Simulation summary

DFT-LDA gives BaVO3 (space group Pm-3m) (remark: doubtful) a maximum site-projected spin moment of 0.193 μB.

optPBE-vdW gives Ti$_{2}$MnAu$_{9}$ (space group P4/mmm) a V/N of 17.9 Å^3/atom.

PET-OMAD-S+D3(BJ) (machine-learned potential) predicts that GeF$_{4}$ (space group C2/c) has a V/N of 15.0 Å^3/atom. Measurements on GeF4 (I-43m) find a volume of 16.50 Å³/atom (diffraction).

r²SCAN+D3(BJ) gives ZrTi2Se6 (space group C2/m) (-1% biaxial strain in the (001) plane) a V/N of 23.6 Å^3/atom.

MACE-MPA-0 (machine-learned potential) predicts that Ti$_{2}$NbVO$_{8}$ (space group P2/m) (+1.5% biaxial strain in the (001) plane, other dimensions held) has a ΔE vs. the undeformed cell of 6.172 meV per atom and a mean in-plane stress σ$_{∥}$ (positive = tensile) of 5.652 GPa.

mBJ gives YNbO$_{4}$ (space group I4$_{1}$/amd) a directionally averaged hole effective mass (harmonic mean) of 1.874 m0.

MACE-MPA-0 (machine-learned potential) gives YLuAl2O6 (space group P-3m1) a bulk elastic modulus of 172 GPa.

GGA-PBEsol predicts that La$_{3}$Cu$_{7}$Pd$_{2}$ (space group R$\bar{3}$m) has a C$_{33}$ of 167.1 GPa, a C$_{44}$ of 27.38 GPa, a ν$_{VRH}$ of 0.356, a longitudinal sound speed in the polycrystalline material of 4.125 km/s, a v$_{t}$ (polycrystal) of 1.948 km/s and a Debye temperature Θ$_{D}$ from the average sound velocity of 254.7 K.